DFT results

We ran HSE on HfZr$_{2}$CrC$_{4}$ (P1) (P1 ordered phase) (remark: doubtful: it includes the strain energy of another functional's geometry) and found that its ΔE$_{f}$ is -0.6 eV atom⁻¹. We ran LDA on Ru$_{2}$CoPt$_{4}$Ag (P4/mmm) and found that its density of states within about 0.2 eV of the Fermi energy is 1.384 states/eV per atom, its spin polarization P close to the Fermi level is -4.43 % and its maximum local spin moment is 1.788 Bohr magnetons. We ran GGA-PBEsol on ZrTi2V6 (C2/m) (at 15 GPa) and found that its density of states within about 0.2 eV of the Fermi energy is 1.490 states/eV per atom. We ran GGA-PBEsol on FeNi$_{2}$Te$_{4}$ (C2/m) ((100) biaxial strain, ε = -1%) and found that its longest Ni bond length in the first coordination shell is 2.757 Å and its strain perpendicular to the (100) plane is 1.076 %. In the lab, PbO (P4/nmm) shows a volume of 19.65 Å³/atom (30 K, diffraction). We ran LDA on tetragonal lead monoxide and found that its volume is 19 Å3/atom. When AgRbK$_{2}$Cl$_{4}$ (P2/m) is calculated with HSE06+BSE, the lowest direct exciton binding energy is 1.471 eV, the optical reflectance for 589 nm light is 7.952 % and the n at 589 nm is 1.786. We ran HSE06+D3 on carbon diselenide (P4$_{2}$/mnm) (pressurized to 2 GPa) and found that its a is 5.205 Å, its c is 5.857 Å, its calculated density is 3.558 g/cm3, its avg. NN distance r$_{NN}$ is 1.681 Å and its avg. 1NN shell distance (Se site) is 1.681 Å. We ran PBE0-1/3 on BaLaNiSbO6 (Cm) (at 2 GPa) and found that its theoretical electronic band gap is 5.9 eV. When Y8Te3 (C2/m) is measured, a = 31.153, b = 4.07, c = 24.375 Å (296 K, Guinier X-ray powder diffraction, on the paper's own axes). We ran r²SCAN on Y$_{8}$Te$_{3}$ (C2/m) ((100) biaxial strain, ε = +2%) and found that its a is 31.26 Å, its b is 4.178 Å, its c is 24.95 Å, its calculated density is 5.354 g/cm3, its avg. NN distance r$_{NN}$ is 3.178 Å and its shortest bond length from Y to its first coordination sphere is 3.104 Å. We ran rev-vdW-DF2+SOC on TaMoS$_{2}$Se$_{2}$ (R3m) and found that its density of states within about 0.2 eV of the Fermi energy is 0.409 states/eV per atom. When BaLa$_{2}$Co (R-3m) is calculated with GGA-PBEsol, the density of states within about 0.2 eV of the Fermi energy is 0.909 states/eV per atom, the mean magnitude of the group velocity on the Fermi surface is 3.123 10⁵ m/s, the Hill shear modulus is 8.80 GPa, the VRH Young's modulus is 23.15 GPa, the elastic stiffness c11 is 41.97 GPa and the elastic stiffness c12 is 15.58 GPa. In experiments on CaZrSi2O7 (C2), the refractive index is 1.736 (gittinsite, at 589 nm). When gittinsite (CaZrSi$_{2}$O$_{7}$) is calculated with G0W0+BSE, the lowest direct exciton binding energy is 1.371 eV, the lowest optically allowed excitonic transition energy is 6.727 eV and the n at 589 nm including e–h interaction is 1.776. We ran r²SCAN on HfCuIr$_{2}$Co$_{2}$Al$_{2}$ (P-4m2) ((001) biaxial strain, ε = +3%) and found that its a is 4.346 Å, its c is 5.834 Å, its calculated density is 12.03 g/cm3, its avg. NN distance r$_{NN}$ is 2.595 Å, its shortest bond length from Ir to its first coordination sphere is 2.583 Å and its longest Ir bond length in the first coordination shell is 3.073 Å. When Zr$_{2}$OsCo (R-3m) is calculated with PBEsol+DMFT (remark: not the ground state), the maximum PM-phase persistent d-shell moment is 0.809 Bohr magnetons, the largest instantaneous d-shell magnetic moment is 1.578 Bohr magnetons and the quasiparticle mass renormalisation is 2.262. We ran GGA-PBEsol on magnesium telluride (P4$_{2}$/mnm) (uniaxially strained by +1% along [100]) and found that its median of the energy distribution of optical transitions is 4.904 eV, its energy difference ΔE with respect to the unstrained lattice is 0.101 meV per atom and its uniaxial stress (tension positive) is 0.122 GPa. When Rb2ScSbS4 (P2/m) is calculated with r²SCAN (remark: doubtful), the directionally averaged hole effective mass (harmonic mean) is 0.605 mₑ. We ran r²SCAN on Na$_{3}$BrI$_{2}$ (Imm2) (remark: doubtful) and found that its directionally averaged hole effective mass (harmonic mean) is 1.958 mₑ. When Nb$_{2}$TaSiGe$_{5}$ (C2) is calculated with LAK, the density of states within about 0.2 eV of the Fermi energy is 0.344 states/eV per atom. We ran MS-PBEl on Mg$_{2}$ZnAl (P6$_{3}$/mmc) and found that its density of states within about 0.2 eV of the Fermi energy is 0.332 states/eV per atom. We ran GGA-PBEsol on TaNb$_{2}$PO$_{10}$ (Cm) (pressurized to 8 GPa) (remark: doubtful) and found that its conduction-band effective mass is 1.01 mₑ. We ran r²SCAN on ZrMnPt$_{2}$ (Pmmm) ((001) biaxial strain, ε = +0.5%) (remark: not the ground state) and found that its theoretical electronic band gap is 0.0 eV. In experiments on PbMoO4 (I41/a), the Young's modulus is 66 GPa. In experiments on PbMoO4 (wulfenite, I41/a), the shear modulus is 25 GPa (single crystal, 298 K, isotropic average). When PbMoO4 (I41/amd) is calculated with r²SCAN, the directionally averaged hole effective mass (harmonic mean) is 0.615 mₑ, the Hill shear modulus is 17.54 GPa, the VRH Young's modulus is 48.57 GPa, the elastic stiffness c11 is 115.3 GPa and the elastic stiffness c12 is 31.95 GPa. We ran HSEsol on AgCuCdSiTe4 (I-4) (-0.8% biaxial strain in the (001) plane) and found that its theoretical direct band gap is 1.103 eV. We ran HSE on Ca$_{2}$LaInCu$_{2}$Se$_{6}$ (Pm) and found that its theoretical direct band gap is 1.170 eV. When TiFeIr$_{6}$ (P-6m2) is calculated with SevenNet-0 (machine-learned potential) (remark: not the ground state), the volume is 14 Å3/atom. When 1T-titanium(IV) selenide (uniaxially strained by +1.5% along [11-20]) is calculated with GGA-PBEsol, the density of states within about 0.2 eV of the Fermi energy is 0.331 states/eV per atom and the mean magnitude of the group velocity on the Fermi surface is 3.506 10⁵ m/s. When In5AlN4P2 (P3m1) is calculated with PET-OMat-S (machine-learned potential), the lowest ω$_{opt}$(Γ) (< 0 if imaginary) is 29.71 1/cm. When Pd2Pt6Ga (Imm2) is calculated with LDA, the theoretical electronic band gap is 0.0 eV. We ran r²SCAN on Sn$_{3}$SiC (Cm) and found that its density of states within about 0.2 eV of the Fermi energy is 0.114 states/eV per atom. We ran EV93 on Bi$_{2}$S$_{2}$Te (Immm) and found that its directionally averaged hole effective mass (harmonic mean) is 0.263 mₑ. We ran GGA-PBEsol on Pd$_{2}$PtCd$_{2}$O$_{8}$ (C2/m) (using the Pd$_{2}$PtZn$_{2}$O$_{8}$ cell parameters) and found that its strong optical absorption onset E$_{onset}$ at 10 μm⁻¹ is 1.678 eV, its optical reflectance for 589 nm light is 29.16 %, its n at 589 nm is 3.086, its imaginary part of the refractive index at 589 nm is 0.855, its n at 193 nm is 1.381 and its imaginary part of the refractive index at 193 nm is 1.637. When SrLi2Se2 (C2/c) is calculated with WC, the theoretical electronic band gap is 2.6 eV.